Simulation summary

1. PbSnF4 [C2221], +2% biaxial strain in the (010) plane: HSE06@PBE theoretical energy gap 4.21 eV; vs expt.: unstrained PbSnF4 (fluorite, Fm-3m): band gap 3.5 eV (quenched to room temperature)
2. ideal β-cristobalite GeO₂ [Fd3̄m]: PET-OMat-S+D3(BJ) (machine-learned potential) average volume per atom 21.1 A^3/atom; vs expt.: GeO2 (P42/mnm): volume 9.26 Å³/atom (diffraction)
3. Al₂LuYO₆ [P2₁/c]: SevenNet-l3i5 (machine-learned potential) average volume per atom 12.2 A^3/atom
4. BiLiBr₄, free-standing 2D crystal: PBE electron affinity 4.56 eV
5. LaBiAl2O6 [P42/mcm]: PBEsol (remark: doubtful: it includes the strain energy of another functional's geometry) enthalpy of formation -2.82 eV per atom
6. GaAl2N3 [P3m1], +3% uniaxial strain along [0001]: PBE (remark: doubtful) direction-averaged hole mass mh (harmonic mean) 0.539 m0
7. CrMoN2 [P-3m1]: MACE-MPA-0 (machine-learned potential) (remark: without LO-TO splitting) highest phonon wavenumber at q = 0 (without LO–TO splitting) 593 cm^-1
8. TiMo₂Se₆ [P3̄m1]: rev-vdW-DF2 volumetric mass density 6.408 g cm⁻³, avg. NN distance rNN 2.554 Å, unit-cell edge length a 3.368 Å, length of lattice vector c 18.82 Å, mean distance d_avg of the 6 nearest atoms from the Mo site 2.566 Å
9. TiHf₂SiO₈ [Cmm2]: PBE0 theoretical energy gap 4.50 eV
10. Ni₂Tl₂Si₂O₇ [Ama2]: r2SCAN maximum spin magnetic moment on a single atom 1.710 μB
11. InSc₂N₃ [P3̄m1], +2% (0001) biaxial strain: r²SCAN+D3(BJ) E_strain 13.55 meV atom⁻¹, ⟨σ∥⟩ (tension positive) 9.013 GPa
12. AuPd₆Fe [P4/mmm], +0.5% (110) biaxial strain: MACE-MPA-0 (machine-learned potential) average volume per atom 15.5 A^3/atom
13. ordered Sn₀.₂Si₀.₈C [I4̄m2], +3.38% shear deformation between [110] and [001]: r2SCAN average electron effective mass 0.30 m0
14. Nb₂O₅ [Pbam]: PBEsol average volume per atom 17.6 A^3/atom; vs expt.: Nb2O5 (C2/c): volume 11.91 Å³/atom (diffraction)
15. Ca₃AsBr₃ [Pm3̄m], using the Ca₃AsCl₃ cell parameters: r2SCAN Hill-averaged shear modulus GH 30.84 GPa, Hill-averaged Young's modulus 78.07 GPa, stiffness matrix element C11 132.7 GPa, stiffness matrix element C12 17.04 GPa, stiffness matrix element C44 19.68 GPa
16. ZnSe, (001) in-plane biaxial strain of +3.6%, no out-of-plane cell relaxation: r2SCAN direction-averaged hole mass mh (harmonic mean) 0.281 m0, E_strain 22.31 meV atom⁻¹, ⟨σ∥⟩ (tension positive) 4.446 GPa; vs expt.: unstrained ZnSe (zincblende, F-43m): hole mass 0.6 m_e (300 K)
17. WVSe₂Te₂ [P3m1]: PBE (remark: doubtful: it includes the strain energy of another functional's geometry) enthalpy of formation -0.35 eV per atom
18. CoCuTe4 [P21/c], -1.5% biaxial strain in the (001) plane: LDA average volume per atom 20.7 A^3/atom
19. VZrSiGe [Pmm2], at 10 GPa: WC DOS within ~0.2 eV of EF 0.516 states/eV per atom
20. PtCoHfSi₂ [Cmme]: PBEsol average volume per atom 14.2 A^3/atom
21. CdI2-type SnSe₂, +1% (0001) biaxial strain: PW91 theoretical energy gap 0.24 eV; vs expt.: unstrained SnSe2 (P-3m1): band gap 1.05 eV (approximate value)
22. KO3Br [R3m], +1.5% shear strain between [0001] and [11-20]: PBEsol average electron effective mass 0.65 m0
23. Ga2AlAs3 [Imm2], +3% biaxial strain in the (001) plane: PBEsol average volume per atom 23.7 A^3/atom
24. NbSSe [P6̄m2], uniaxial strain ∥ [11̄00]: +1%: PBE+D3(BJ) unit-cell edge length a 3.380 Å, length of lattice vector c 12.18 Å, volumetric mass density 5.655 g cm⁻³, avg. NN distance rNN 2.529 Å, minimum first-shell distance around S 2.477 Å, longest S–X distance (X = first-shell neighbor) 2.484 Å
25. hcp Ti: PBEsol DOS within ~0.2 eV of EF 1.132 states/eV per atom, mean carrier speed at the Fermi energy 2.686 10⁵ m/s, Hill-averaged shear modulus GH 45.08 GPa, Hill-averaged Young's modulus 120.1 GPa, E − E_fcc -56.43 meV atom⁻¹, Poisson's ratio νH in the Hill approximation 0.332; vs expt.: shear modulus 43 GPa (α hcp), Young's modulus 115.7 GPa (293 K), Poisson's ratio 0.34 (>99% pure)
26. beta-ZnP₂O₆, +2% (001) biaxial strain: PET-OMAD-S+D3(BJ) (machine-learned potential) E_strain 2.722 meV atom⁻¹, ⟨σ∥⟩ (tension positive) 1.672 GPa
27. AgTa [Cmmm]: TPSS theoretical energy gap 0.00 eV
28. C15 Au₂Na: r2SCAN average volume per atom 20.2 A^3/atom; vs expt.: volume 20.16 Å³/atom (diffraction)
29. Ni₇Fe₃Mn₂ [Fmmm], (001) in-plane biaxial strain of +1%, no out-of-plane cell relaxation: r2SCAN total magnetic moment per atom 1.72 μB/atom
30. W₃ZrSi₄ [Pmm2], uniaxial strain ∥ [010]: +0.5%: PET-OMAD-S (machine-learned potential) E_strain 0.355 meV atom⁻¹, longitudinal stress in uniaxial tension (+) or compression (−) 0.784 GPa
31. LiNbO3-type TiZnO₃ [R3c]: PBE+U average volume per atom 10.7 A^3/atom
32. Sn₂GeSiO₈ [Pm], -3% (001) biaxial strain: PBEsol unit-cell edge length a 4.369 Å, b-axis length 2.925 Å, length of lattice vector c 9.482 Å, volumetric mass density 6.388 g cm⁻³, avg. NN distance rNN 1.892 Å, minimum first-shell distance around Si 1.771 Å